DFT results

## Bi2InSbS6, sheet
PBEsol results
orientationally averaged effective hole mass (harmonic average): 0.801 m₀

## ordered Si₀.₅Ge₀.₅ (Pmma), -1% biaxial strain in the (100) plane
rSCAN results
average volume per atom: 21.1 Å^3/atom

## BiTeCl (P6₃mc)
HSEsol results
computed VBM–CBM gap: 1.74 eV
lab value: band gap 0.77 eV (an absorption edge that doping may raise slightly, at 5 K, by infrared transmission, on thin flakes)

## Hf₂ZrTiO₈ (I4̄), -2.4% biaxial strain in the (100) plane
r²SCAN+D3(BJ) results
remark: doubtful
electron effective mass: 2.80 m₀